According to rVV10, a freestanding sheet of 1T-TaS<sub>2</sub> in P-3m1 (3 layers thick) has a WF of 5.21 eV. In experiments on TaS2 (P-3m1), the work function is 5.2 eV.
According to r²SCAN, a freestanding sheet of Al1 Ta1 Te4 in P2/m (2 layers thick) has a WF of 5.08 eV.
According to GGA-PBEsol, a (10-10) slab of Li6 Na1 Sc1 in R-3m (5.8 Å thick film) has a WF of 2.81 eV.
According to GGA-PBEsol, a (10-10) film of TaMoN2 (about 7 Å thick, with P for the outermost N) has a WF of 5.02 eV.
At the r2SCAN+D4 level, a (11-20) slab of Al1 Si1 Sr1 in P-6m2 (10.6 Å thick film) shows a WF of 3.68 eV.
According to revPBE, a (0001) slab of C40 NbSi<sub>2</sub> (8.8 Å thick film) has a WF of 3.85 eV. As measured, NbSi2 (P6222) has a work function of 4.34 eV.
According to GGA-PBEsol, a (100)-oriented slab of Ge2 Nb1 Si2 W1 (thickness: approx. 12 Å, indexing: ordered cell) has a WF of 4.29 eV.
At the GGA-PBEsol level, a (110) slab of ordered Si<sub>0.5</sub>Ge<sub>0.5</sub>C in P4/mmm (8.5 Å thick film) shows a WF of 4.57 eV.
At the GGA-PBEsol level, the (100) surface of RuB2 in Pmmn (8.6 Å film) shows a WF of 5.11 eV.
At the GGA-PBEsol level, a (0001) slab of Co1 Cu2 in P-3m1 (12.7 Å thick film) shows a WF of 4.99 eV.
At the GGA-PBEsol level, a (11-20) slab of C1 Ta1 W1 in P3m1 (9.2 Å thick film) shows a WF of 4.07 eV.
At the GGA-PBEsol level, a (010) slab of marcasite CrSb<sub>2</sub> (10.3 Å thick film) (remark: not the ground state) shows a WF of 4.60 eV.
At the GGA-PBE level, a (110) slab of Al1 Au1 Mn2 in Pmmm (9.0 Å thick film) shows a WF of 4.55 eV.
At the GGA-PBEsol level, a (11-20) slab of Cd2 F1 N1 in R-3m (5.2 Å thick film) shows a WF of 4.69 eV.
According to r2SCAN+rVV10, a (100) slab of C1 Mo2 N1 Ti2 in I-4m2 (6.3 Å thick film) has a WF of 4.08 eV.
At the LDA level, a (111) slab of Sn3 Y1 in Pm-3m (10.6 Å thick film) shows a WF of 4.11 eV.